Simulation summary

* Ni3Pt8Cu (space group C2/m, #12): DFT-r2SCAN largest atomic moment 1.10 μB, magnetisation 0.36 T, size of the spin polarisation at Fermi level 42 %, lead of parallel spins over the best other order 16 meV per magnetic atom
* I-copper tungsten sulfide: r2SCANh computed least direct gap 2.69 eV, computed band gap with spin-orbit coupling 2.34 eV, density 4.66 g/cm³, energy above competing phases 0 meV/atom [lab value: band gap = 2.1 eV (powder, diffuse reflectance)]
* arsenic selenide (space group R3c, #161): r2SCAN+D4 volume 29.1 Å³ per atom [lab value: As2Se3 (P21/c): volume = 25.93 Å³/atom (diffraction)]
* BaO6 (space group C2/m): r2SCAN+rVV10 largest atomic moment 0.26 μB, magnetisation 0.00 T, lead of parallel spins over the best other order -21 meV per magnetic atom
* LaAu5 (space group P6/mmm, #191): DFT-r2SCAN shear modulus 27 GPa, Young's modulus 75 GPa
* Hg3ZnBeSe5 (space group P1, #1): r2SCAN+rVV10 energy of formation -0.48 eV per atom
* tetragonal barium cyanamide: HSEsol volume 15.8 Å³ per atom
* Sc2ZrGe3 (space group Cmcm): DFT-r2SCAN bulk modulus 108 GPa